BaSrF4 [P4/mmm] / TPSS / volume: 19 Å³/atom
orthorhombic iron diselenide / GW (G0W0@PBE) / computed band gap: 0.6 eV; vs measured: band gap = 0.9 eV
Na<sub>3</sub>AlP<sub>2</sub> (sodium aluminum phosphide) [C2/c], -4.5% biaxial strain in the (001) plane / GLLB-SC / mean electron effective mass: 0.57 m_e
ordered Hf<sub>0.5</sub>Zr<sub>0.5</sub>SiSe<sub>4</sub> [C222] / PBEsol (remark: doubtful) / hole mass (harmonic mean over directions): 0.578 m_e
ScGe<sub>2</sub>SbS<sub>5</sub> [P3m1] / HSE06 / computed smallest direct gap: 1.086 eV
Si4Ge3Sn [Pm], +1% biaxial strain in the (001) plane / PBE / computed band gap: 0.2 eV
Ba3Al2Si2 [Immm], +3% biaxial strain in the (010) plane / PBE+D3 / density of states within about 0.2 eV of the Fermi level: 0.399 states/eV per atom / energy relative to the unstrained cell: 12.78 meV/atom / mean in-plane stress, positive in tension: 2.185 GPa
ilmenite-type MnNiO<sub>3</sub>, -2.4% biaxial strain in the (11-20) plane / PBE+U / computed band gap: 1.6 eV; vs measured: MnNiO3 (rhombohedral, R-3): band gap = 2.2 eV (nanostructure, UV-visible absorption)
ordered Hg<sub>0.5</sub>Zn<sub>0.5</sub>S<sub>0.5</sub>Se<sub>0.5</sub> [P3m1] / PBE (remark: without LO-TO splitting) / highest zone-center phonon frequency: 274 cm-1
IrFeCoSi (iridium iron cobalt silicide) [F-43m] / LDA / net magnetic moment: 1.0 μB/atom
1T-tin(IV) sulfide / PBE+D3(BJ) / lattice constant a: 3.669 Å / lattice constant c: 5.806 Å / density: 4.484 g/cm³ / mean distance to the nearest neighbour: 2.583 Å / shortest distance from Sn to its first shell of neighbours: 2.583 Å / longest distance from Sn to its first shell of neighbours: 2.583 Å; vs measured: a = 3.647, c = 5.899 Å (2H), density = 4.6 g/cm³
SnC (tin carbide) [P6<sub>3</sub>mc] / PBE / density: 6.634 g/cm³ / mean distance to the nearest neighbour: 2.198 Å / lattice constant a: 3.589 Å / lattice constant c: 23.46 Å / mean distance from the Sn site to its 4 nearest neighbours: 2.199 Å
GaB<sub>3</sub>N<sub>2</sub>P<sub>2</sub> [Imm2], +0.8% biaxial strain in the (010) plane / LDA / volume: 14 Å³/atom
ordered MgSi<sub>0.5</sub>Ge<sub>0.5</sub>O<sub>3</sub> [Cm] / GW (G0W0@PBE) / computed band gap: 6.2 eV
BN, sheet / LAK / lowest optical phonon at the zone centre (negative if imaginary): 826.4 cm⁻¹
intermetallic Ta<sub>4</sub>Co<sub>7</sub>Ni [C2/m] / revPBE / density of states within about 0.4 eV of the Fermi level: 1.455 states/eV per atom / spin polarisation near the Fermi level: -12.56 % / largest spin moment on one atom: 0.516 μB
TiPtSi (titanium platinum silicide) [Pnma], +2% biaxial strain in the (010) plane / PET-MAD-S 1.6 (machine-learned potential) / volume: 15 Å³/atom
ScBiO<sub>3</sub> (scandium bismuth oxide) [R3c] / PBEsol / volume: 14 Å³/atom; vs measured: ScBiO3 (C2): volume = 13.73 Å³/atom (diffraction)
Ca<sub>2</sub>MnFeSi<sub>2</sub> (calcium manganese iron silicide) [P-4m2], +2.25% shear strain between [001] and [100] / PBEsol / mean distance to the nearest neighbour: 2.539 Å / shortest distance from Ca to its first shell of neighbours: 2.952 Å / longest distance from Ca to its first shell of neighbours: 3.136 Å
ordered PbZr<sub>0.5</sub>Hf<sub>0.5</sub>O<sub>3</sub> [Fm-3m] / PBE+rVV10L (remark: doubtful) / hole mass (harmonic mean over directions): 1.596 m_e
W2Se3Te [Imm2], -1.2% biaxial strain in the (010) plane / PBE+D3(BJ) (remark: doubtful) / mean electron effective mass: 0.43 m_e
GeSb<sub>2</sub>Se<sub>2</sub>Te<sub>2</sub> [I-4m2] / PET-OMat-S (machine-learned potential) / volume: 30 Å³/atom
LuGaO<sub>3</sub> (lutetium gallium oxide) [P6<sub>3</sub>/mmc], +1.5% shear strain between [0001] and [11-20] / PBE / hole mass (harmonic mean over directions): 1.180 m_e / energy relative to the unstrained cell: 0.899 meV/atom / shear stress: 1.551 GPa
In<sub>2</sub>GaN<sub>3</sub> (indium gallium nitride) [P-3m1], +1.5% biaxial strain in the (10-10) plane / PET-OMAD-S (machine-learned potential) / volume: 12 Å³/atom
cubic zirconium oxide [Fm-3m] / LDA / hole mass (harmonic mean over directions): 0.704 m_e
PbCd<sub>3</sub>Se<sub>2</sub>Te<sub>2</sub> [Cm] / MACE-MPA-0 (machine-learned potential) / bulk modulus: 17 GPa
Cd3SeTe2 [Cm], Cm order with 44% unlike pairs / PET-OMAD-S (machine-learned potential) / formation energy: -0.4 eV/atom
intermetallic Be<sub>2</sub>Ta [Fd-3m], at 9 GPa / SevenNet-l3i5 (machine-learned potential) / bulk modulus: 222 GPa
intermetallic HfCd<sub>2</sub> [Fd-3m] / r2SCAN / Poisson's ratio (Hill average): 0.285 / longitudinal speed of sound in a polycrystal: 3.983 km/s / transverse speed of sound in a polycrystal: 2.184 km/s / elastic Debye temperature: 264.5 K
WPF [P-6m2], at 1 GPa / rev-vdW-DF2 / volume: 15 Å³/atom
Ta5NbN6 [Cm], +3% uniaxial strain along [100], other dimensions held / PBEsol / mean distance to the nearest neighbour: 2.091 Å / shortest distance from Nb to its first shell of neighbours: 2.178 Å / longest distance from Nb to its first shell of neighbours: 2.199 Å
ReO3 [P6322], -1.5% biaxial strain in the (0001) plane / PBEsol (remark: without LO-TO splitting) / highest zone-center phonon frequency: 931 cm-1